DFT results

| Compound | Symmetry | Case | lab value | Functional | Remark | Result |
|---|---|---|---|---|---|---|
| alpha-tetraphosphorus pentasulfide | - | - | P4S5 (P21/m): volume 23.20 Å³/atom (diffraction) | r2SCAN+D3(BJ)-ATM | - | volume 24.1 Å³ per atom |
| tetragonal diiron boride | - | - | saturation moment per atom 1.27 μB (CuAl2 type) | SCAN | - | net magnetic moment 1.53 μB per atom |
| SnGe2 | I41/amd | - | - | PET-MAD-S 1.6 (machine-learned potential) | metallic, and in good metals electrons carry most of the heat; the lattice part leaves out scattering by electrons, so may be too high | mean lattice thermal conductivity at 300 K 20.55 W/(m K); lattice thermal conductivity across the c axis at 300 K 22.27 W/(m K); lattice thermal conductivity along the c axis at 300 K 17.11 W/(m K); mean lattice thermal conductivity at 300 K with a single isotope of each element 22.07 W/(m K) |
| Ag1 Te1 Tl1 | #62 | +0.8% biaxial strain in the (001) plane | unstrained Ag1 Te1 Tl1 (Pnma): volume 27.44 Å³/atom (diffraction) | PBEsol | - | volume 26.9 Å³ per atom |
| Ca2 F2 Se1 | #139 | - | - | r²SCAN | - | calculated smallest direct gap 3.531 eV |
| C2 V2 W1 | #160 | - | - | PBEsol | - | elastic constant C33 461.5 GPa; elastic constant C44 139.6 GPa; Drude plasma energy (mean over directions) 5.255 eV; Drude plasma energy (in the basal plane) 4.862 eV; Drude plasma energy (along c) 5.965 eV; resistivity times mean free path, ρλ (mean over directions) 7.498 10⁻¹⁶ Ω m² |
| C3 Si4 Sn3 | #160 | +3% biaxial strain in the (0001) plane, other dimensions held | - | r2SCAN+SOC | doubtful | density of states within about 0.2 eV of the Fermi level 0.094 states/eV per atom; energy relative to the unstrained cell 19.04 meV/atom |
| Ba1 Cd2 Mg1 Pd2 | #164 | - | - | HSE06 | - | volume 24.7 Å³ per atom |